{"compound": "Ti2SnCN2", "space_group": "P3m1", "method": "GGA-PBEsol", "formation energy [eV per atom]": -0.73}
{"compound": "SnSi4C5", "space_group": "P3m1", "method": "GGA-PBE", "lattice constant a [Å]": 3.197, "lattice constant c [Å]": 13.15, "density [g/cm³]": 4.152, "mean distance to the nearest neighbour [Å]": 1.912, "shortest distance from Sn to its first shell of neighbours [Å]": 2.066, "longest distance from Sn to its first shell of neighbours [Å]": 2.209}
{"compound": "Nb2AsP", "space_group": "Cm", "system": "+1.6% uniaxial strain along [100], other dimensions held", "method": "GGA-PBE", "density of states within about 0.4 eV of the Fermi level [states/eV per atom]": 0.303, "energy relative to the unstrained cell [meV/atom]": 2.905, "uniaxial stress, positive in tension [GPa]": 3.789}
{"compound": "RuCoPtNi", "space_group": "Pmmm", "method": "PET-OMat-S (machine-learned potential)", "remark": "not the ground state; without LO-TO splitting", "highest zone-center phonon frequency [cm⁻¹]": 231}
{"compound": "zinc-blende GaAs", "space_group": "F-43m", "system": "+2.25% shear strain between [110] and [001]", "method": "Tersoff (force field)", "lowest optical phonon at the zone centre (negative if imaginary) [cm⁻¹]": 348.4}
{"compound": "ordered CdS0.5Se0.5", "space_group": "P-4m2", "method": "GGA-PBEsol", "volume [Å³ per atom]": 26.2}
{"compound": "W7Co", "space_group": "C2/m", "method": "SevenNet-0 (machine-learned potential)", "remark": "not the ground state; without LO-TO splitting", "highest zone-center phonon frequency [cm⁻¹]": 200}
{"compound": "theta-TaN", "space_group": "P-6m2", "system": "at 6 GPa", "expt.": "TaN (P-6m2) at ambient pressure: volume = 10.78 Å³/atom (diffraction)", "method": "GGA-PBEsol", "volume [Å³ per atom]": 10.5}
{"compound": "ordered Mg0.5Zn0.5SiO3", "space_group": "R3", "method": "SevenNet-l3i5 (machine-learned potential)", "shear modulus (Hill average) [GPa]": 91.52, "Young's modulus (Hill average) [GPa]": 235.8, "elastic constant C11 [GPa]": 398.0, "elastic constant C12 [GPa]": 151.3, "elastic constant C13 [GPa]": 73.90, "elastic constant C33 [GPa]": 308.9}
{"compound": "RbGaH4", "space_group": "I-4m2", "system": "applied [001]–[110] shear of +1.5%", "method": "DFT-LDA", "hole mass (harmonic mean over directions) [m_e]": 0.860, "energy relative to the unstrained cell [meV/atom]": 0.019, "shear stress [GPa]": 0.029}
{"compound": "GaBPSb", "space_group": "R3m", "method": "r2SCAN meta-GGA", "density of states within about 0.2 eV of the Fermi level [states/eV per atom]": 0.330, "mean Fermi velocity [10⁵ m/s]": 9.384}
{"compound": "TaWSe4", "space_group": "P-6m2", "system": "with the lattice vectors of TaWS4", "method": "r2SCAN meta-GGA", "density of states within about 0.2 eV of the Fermi level [states/eV per atom]": 0.432}
{"compound": "SrSnZr2O6", "space_group": "P4/mmm", "method": "GGA-PBE", "density [g/cm³]": 5.535, "mean distance to the nearest neighbour [Å]": 2.257, "lattice constant a [Å]": 4.173, "lattice constant c [Å]": 8.352, "mean distance from the Sr site to its 12 nearest neighbours [Å]": 2.930}
{"compound": "Mn3Co3Al2N2", "space_group": "Pmmm", "system": "on the lattice of Mn3Co3Ga2N2", "method": "GGA-PBEsol", "mean distance to the nearest neighbour [Å]": 1.996, "mean distance from the Al site to its 12 nearest neighbours [Å]": 2.617}
{"compound": "TiTaSi2", "space_group": "Pmm2", "method": "RPBE", "density of states within about 0.2 eV of the Fermi level [states/eV per atom]": 0.548, "mean Fermi velocity [10⁵ m/s]": 4.985}
{"compound": "ordered In0.5Ga0.5Sb", "space_group": "P3m1", "system": "-1% equibiaxial strain in (0001)", "method": "PET-OMat-S+D3(BJ) (machine-learned potential)", "energy relative to the unstrained cell [meV/atom]": 1.886, "mean in-plane stress, positive in tension [GPa]": -0.987}
{"compound": "Ir3Co7", "space_group": "P3m1", "system": "under 2.5 GPa", "method": "r2SCAN meta-GGA", "change in volume [%]": -0.969}
{"compound": "In2Sc5N7", "space_group": "I-4m2", "method": "PET-OMat-S (machine-learned potential)", "shear modulus (Hill average) [GPa]": 45.58, "Young's modulus (Hill average) [GPa]": 122.5, "elastic constant C11 [GPa]": 209.6, "elastic constant C12 [GPa]": 73.86, "elastic constant C13 [GPa]": 112.9, "elastic constant C33 [GPa]": 160.6}
{"compound": "MnFeCo3Ni3", "space_group": "P4mm", "system": "+1.5% equibiaxial strain in (001)", "method": "SevenNet-l3i5 (machine-learned potential)", "energy relative to the unstrained cell [meV/atom]": 2.274, "mean in-plane stress, positive in tension [GPa]": 2.049}
{"compound": "Sn2HfGeSi2N8", "space_group": "Pm", "method": "DFT-LDA", "remark": "doubtful", "hole mass (harmonic mean over directions) [m_e]": 1.344}
{"compound": "CoCu", "space_group": "Pm-3m", "method": "rev-vdW-DF2", "net magnetic moment [μB per atom]": 0.72}
{"compound": "cubic SrTiO3", "system": "uniaxial strain ∥ [111]: +0.5%", "method": "GGA-PBEsol", "energy relative to the unstrained cell [meV/atom]": 0.201, "uniaxial stress, positive in tension [GPa]": 1.384}
{"compound": "WTiO4", "space_group": "I-4m2", "system": "+2% equibiaxial strain in (001)", "method": "PET-MAD-S 1.6 (machine-learned potential)", "volume [Å³ per atom]": 11.4}
{"compound": "MgAg2", "space_group": "Cmcm", "method": "PET-OMat-S (machine-learned potential)", "volume [Å³ per atom]": 18.2}